With DFT (r2SCAN), we obtain for an oxygen atom occupying a nitrogen lattice site (site 1 of 4) in ordered Zr0.375Ti0.625N [R-3m] (with 4.17% oxygen) a DOS within ~0.4 eV of E_F of 0.386 states/eV per atom.

Calculations on MoIr3 [P63/mmc] with DFT (PBEsol) yield an atomic volume of 14.2 Å3/atom. In the lab, MoIr3 (P63/mmc) shows a volume of 14.29 Å³/atom (diffraction).

Calculations on the (110) surface of ScZr4Ru5 [P4/mmm] (6.8 Å film) with DFT (r2SCAN) yield a mean nearest-neighbor separation of 2.741 Å, an extent of the slab's atomic coordinates along the surface normal of 4.653 Å and a minimum atomic pair distance r_min of 2.661 Å.

Calculations on the (101) surface of Ta2Rh [I4/mcm] (t_film = 11.9 Å) with DFT (PBEsol) yield a surface energy σ of 2.80 J/m2.

With DFT-LDA, we obtain for a zinc atom occupying a gallium lattice site in LaAu5Ga2Sn [P4/mmm] (1/8 substitution) (remark: doubtful: it includes the strain energy of another functional's geometry) a substitution energy of 0.35 eV.

With DFT (PBEsol), we obtain for the (100) surface of Ta4Pt [I4/m] (t_film = 10.6 Å) a surface energy σ of 2.71 J/m2.

With r2SCAN+rVV10, we obtain for a calcium atom occupying a hafnium lattice site (13-fold site) in Hf5Te4 [I4/m] (1/15 substitution) (remark: doubtful: it includes the strain energy of another functional's geometry) a substitution energy of 0.02 eV.

With DFT (PBEsol), we obtain for a germanium atom occupying a tin lattice site in Sr4SnO6 [R-3c] (1/4 substitution) a substitution energy of -0.21 eV.